BaTiO₂S [Pm, monoclinic]
functional: LDA
remark: without LO-TO splitting
maximum zone-center phonon frequency (no LO-TO splitting): 756 cm⁻¹

wurtzite MgTe [P63mc], +3% biaxial strain in the (10-10) plane
functional: PET-OMAD-S+D3(BJ) (machine-learned potential)
average volume per atom: 33 Å³ per atom
measured: unstrained MgTe (P63mc): volume = 32.42 Å³/atom (diffraction)

Ba₂TiMoO₆ [Fm-3m, cubic]
functional: PBEsol
formation enthalpy: -2.9 eV/atom

NaFeN [P63mc], +1% biaxial strain in the (10-10) plane, other dimensions held
functional: GW (G₀W₀@LDA)
calculated min. direct gap: 0.703 eV

SnGePb [Imm2, orthorhombic]
functional: PBEsol
DOS within ~0.2 eV of EF: 0.143 states/eV per atom

ordered Cd₀.₇₅Zn₀.₂₅Se [Pm, monoclinic], P = 4 GPa
functional: Stillinger-Weber (force field)
average volume per atom: 25 Å³ per atom

BTiN₂Cl [I-4m2, tetragonal]
functional: PBEsol
B0: 149 GPa

Zr₃CN₂ [P-3m1, trigonal]
functional: PBEsol
ρ_calc: 7.152 g/cm³
mean nearest-neighbor separation: 2.292 Å
a-axis lattice constant: 3.253 Å
lattice parameter c: 15.89 Å
mean bond length between the Zr site and its 6 nearest neighbours: 2.298 Å